Computed values

## intermetallic AgAl (space group #12)
r2SCAN results
mean atomic volume: 16.5 Å³/atom
expt.: AgAl (R-3m): volume = 17.18 Å³/atom (diffraction)